1. calcium tungstate (CaWO₄) (space group P2/c): DFT (PBEsol) computed Eg (direct) 3.574 eV
2. KGaSiS₄ (space group I-4): vdW-DF-cx computed Eg (direct) 3.265 eV
3. trifluorosilane (SiHF₃) (space group P6₃), at 8 GPa: HSE06+D3 computed Eg (direct) 10.56 eV
4. β-zinc pyrovanadate (space group C2/m), -3% biaxial strain in the (001) plane: HSEsol computed Eg (direct) 3.971 eV
5. molybdenum trioxide (MoO₃) (space group Cmcm), -1.6% biaxial strain in the (100) plane: rev-vdW-DF2 (remark: doubtful: the gap is so narrow that the bands may be crossed or inverted) computed Eg (direct) 0.887 eV [experiment: MoO3 (orthorhombic alpha-MoO3, Pnma): smallest direct gap = 3.2 eV (nanostructure, diffuse reflectance spectroscopy)]
6. Rb₂LaBiSe₄ (space group P2/m), at 1 GPa: hybrid DFT (HSE06) computed Eg (direct) 2.576 eV, reciprocal of the direction-averaged inverse hole effective mass 0.605 m0
7. ordered Hf₂Pt₂Al₀.₅In₀.₅Sb (space group I-4): OFR2 computed Eg (direct) 1.001 eV
8. BaAl₂TiO₆ (space group R-3), on the lattice of BaAl2HfO6: hybrid DFT (HSE06) computed Eg (direct) 4.782 eV, median energy of optical transitions 10.15 eV